Simulation summary

Task: estimate the PBE0 result for HoN (Fm-3m) (on the r2SCAN structure) (remark: 4f levels left out).
Answer: calculated band gap 1.53 eV
Experimentally, HoN (Fm-3m) has a smallest direct gap of 1.48 eV (film, optical spectroscopy).

Q: What does HSE06 give for NaAl11O17 (P63/mmc)?
A: The calculated band gap is 6.48 eV.
Experiment gives NaAl11O17 (P63/mmc) a band gap of 6.0 eV (β-alumina).

Q: What does HSE06 give for rhombohedral GaF3?
A: The calculated band gap is 7.45 eV.
In experiments on it, the band gap is 9.6 eV (rhombohedral).

Q: What does G₀W₀@PBE give for tetragonal CsPb2Br5 (lattice parameters and atomic positions from r2SCAN+rVV10)?
A: The calculated band gap is 4.61 eV.
In experiments on it, the optical gap is 3.8 eV (powder, diffuse reflectance onset).

Task: estimate the rVV10 result for BN (F-43m).
Answer: calculated band gap 4.65 eV
When it is measured, the band gap is 6.27 eV (β, indirect).

Task: estimate the G₀W₀@PBE result for fangite (Tl3AsS4) (lattice parameters and atomic positions from r2SCAN+rVV10).
Answer: calculated band gap 2.37 eV
Experiment gives Tl3AsS4 (Pnma) a band gap of 1.8 eV.

Task: estimate the rev-vdW-DF2 result for Cr2O3 (R-3c).
Answer: calculated band gap 1.49 eV
When it is measured, the band gap is 3.4 eV.

Q: What does B3LYP give for body-centered cubic Ag3PO4?
A: The calculated band gap is 2.10 eV.

Task: estimate the r²SCAN result for α-WCl6.
Answer: calculated band gap 1.94 eV

Q: What does G₀W₀@PBE give for Na2CdSnS4 (C2) (lattice parameters and atomic positions from r2SCAN+rVV10)?
A: The calculated band gap is 3.31 eV.

Q: What does G₀W₀@r2SCAN+U with spin-orbit coupling give for ilmenite FeTiO3 (R-3) (on the r2SCAN+U structure)?
A: The calculated band gap is 1.81 eV.

Task: estimate the G₀W₀@HSE06 result for TlBiTe2 (R-3m) (on the r2SCAN+rVV10 structure).
Answer: calculated band gap 0.80 eV

Task: estimate the r2SCANh result for zincblende BP (r2SCAN-optimized structure).
Answer: calculated band gap 1.93 eV
Experimentally, BP (F-43m) has a band gap of 2.0 eV (300 K).

Task: estimate the PBE0 result for RbTbSe2 (R-3m) (on the r2SCAN+rVV10 structure) (remark: 4f levels left out).
Answer: calculated band gap 3.36 eV

Q: What does r2SCAN+D4 give for sulvanite Cu3NbSe4 (P-43m)?
A: The calculated band gap is 1.53 eV.
Experiment gives Cu3NbSe4 (P-43m) a band gap of 2.14 eV (powder, optical absorption).

Task: estimate the LC-ωPBE result for Na3As-type Na3Sb (lattice parameters and atomic positions from r2SCAN+rVV10).
Answer: calculated band gap 4.94 eV
In the lab, it shows a band gap of 1.1 eV (hexagonal, Na3As type, n-type).

Q: What does LAK give for tetragonal CsO2?
A: The calculated band gap is 0.00 eV.

Task: estimate the DD-r2SCANH with spin-orbit coupling result for Hg3AsS4Br (P6_3mc) (r2SCAN-optimized structure).
Answer: calculated band gap 2.65 eV
Experiment gives it an optical gap of 2.43 eV (taken as an indirect gap, at room temperature, from a Tauc plot of absorption, on a single crystal).

Task: estimate the an optimally tuned hybrid with spin-orbit coupling result for KAg2SbS3 (P-1) (r2SCAN-optimized structure).
Answer: calculated band gap 2.98 eV

Q: What does HSE06 give for orthorhombic PrScO3 (remark: 4f levels left out)?
A: The calculated band gap is 6.11 eV.
As measured, it has a band gap of 4.74 eV.

Task: estimate the r2SCAN0 result for zincblende BSb.
Answer: calculated band gap 1.92 eV

Task: estimate the HSE06 result for 1T-PtS2 (lattice parameters and atomic positions from r2SCAN+rVV10) (remark: it relaxed far from the starting structure).
Answer: calculated band gap 1.23 eV
As measured, it has a band gap of 0.7 eV (powder, quoted from Hulliger).

Task: estimate the r2SCAN0 result for P-phase NaNbO3 (Pbcm) (r2SCAN-optimized structure).
Answer: calculated band gap 4.94 eV
As measured, it has a band gap of 3.45 eV (orthorhombic perovskite).

Q: What does r2SCAN, corrected for spin-orbit coupling give for Pb7O4(BO3)Br3 (C2/c)?
A: The calculated band gap is 2.13 eV.